First-principles data

Experimentally, NaFeO2 (Pna21) has an ordered moment of 4.2 μB (β, for Fe, 290 K). Experimentally, NaFeO2 (R-3m) has a saturation moment per atom of 1.25 μB (in a saturating field, pulsed-field magnetization to 25 T). With PBE+U, we obtain for NaFeO2 [Pna21] a max. atomic moment of 3.59 Bohr magnetons, a saturation magnetization of 0.00 T and a min(E_non-FM) − E_FM of -338 meV per magnetic atom.

With DFT-r2SCAN, we obtain for KOsSbO6 [Imma, no. 74] (remark: the magnetic order is undecided) a max. atomic moment of 0.72 Bohr magnetons, a saturation magnetization of 0.00 T, an abs((N_↑ − N_↓)/(N_↑ + N_↓)) at E_F of 0.0 % and a min(E_non-FM) − E_FM of -3 meV per magnetic atom.

With DFT-r2SCAN, we obtain for LaCrN2 [P4/nmm] a max. atomic moment of 2.24 Bohr magnetons, a saturation magnetization of 0.00 T, an abs((N_↑ − N_↓)/(N_↑ + N_↓)) at E_F of 0.0 % and a min(E_non-FM) − E_FM of -8.6 meV per magnetic atom.

Calculations on EuIr2 [Fd-3m] with DFT-PBE yield a max. atomic moment of 6.58 Bohr magnetons, a saturation magnetization of 1.30 T, an abs((N_↑ − N_↓)/(N_↑ + N_↓)) at E_F of 73 % and a min(E_non-FM) − E_FM of 47 meV per magnetic atom.

Experimentally, FeScO3 (R3c) has an ordered moment of 3.71 μB (for Fe, roughly, at 5 K). With r2SCAN+U+rVV10, we obtain for FeScO3 [R3m, no. 160] a max. atomic moment of 3.80 Bohr magnetons, a saturation magnetization of 0.00 T and a min(E_non-FM) − E_FM of -214 meV per magnetic atom.

With DFT-r2SCAN, we obtain for Sr2CuO2Br2 [I4/mmm, no. 139] a max. atomic moment of 0.50 Bohr magnetons, a saturation magnetization of 0.00 T and a min(E_non-FM) − E_FM of -78 meV per magnetic atom.

With DFT-r2SCAN, we obtain for AcCuO3 [Pm-3m, no. 221] a max. atomic moment of 0.66 Bohr magnetons, a saturation magnetization of 0.00 T, an abs((N_↑ − N_↓)/(N_↑ + N_↓)) at E_F of 0.0 % and a min(E_non-FM) − E_FM of -43 meV per magnetic atom.

In experiments on BiCrO3 (C2/c), the saturation moment per atom is 0.01 μB (in a saturating field, approximate weak net moment of antiferromagnet, below 120 K). In experiments on BiCrO3 (C2/c), the ordered moment is 2.55 μB (for Cr, by neutron diffraction). Calculations on BiCrO3 (bismuth chromite) [R-3, no. 148] with r2SCAN+U yield a max. atomic moment of 2.41 Bohr magnetons, a saturation magnetization of 0.00 T and a min(E_non-FM) − E_FM of -12 meV per magnetic atom.